compound; symmetry; system; method; cell volume per atom [Å³ per atom]; experiment
orthorhombic CoCuPd8; Cmmm, no. 65; under 3 GPa; EAM (force field); 13.9; -
orthorhombic ordered Sn0.5Ge0.5O2; Cmmm, no. 65; -; LDA; 10.5; -
Ti2MoPt; Fm-3m; -; r²SCAN; 15.3; -
rocksalt titanium monocarbide; Fm-3m, no. 225; -1% [111] uniaxial strain; HISS; 9.8; unstrained TiC (Fm-3m): volume = 10.13 Å³/atom (diffraction)
Cs4AgI3; Cmmm; at 4 GPa; HISS+SOC; 44.1; -
trigonal ordered Ti0.5Zr0.5VN2; P3m1, no. 156; -; PBEsol; 11.2; -
tetragonal ordered Sn0.125Ge0.875; I-42m, no. 121; -; r²SCAN; 19.9; -
monoclinic SiSSe; C2/m, no. 12; under 3 GPa; r2SCAN+D3(BJ); 22.7; -
Pb2ZnO2BrCl; Cm; -; vdW-DF3-opt2; 20.8; -
monoclinic ordered CuAlSe0.5S1.5; C2, no. 5; +1% [010] uniaxial strain; r²SCAN; 19.2; -
orthorhombic Al6PAs5; C222, no. 21; (001)-plane biaxial strain: +0.75%; PET-MAD-S 1.6 (machine-learned potential); 22.7; -
tetragonal ordered Hg0.2Zn0.8Te; I-4m2, no. 119; under 4 GPa; HSE06; 28.1; -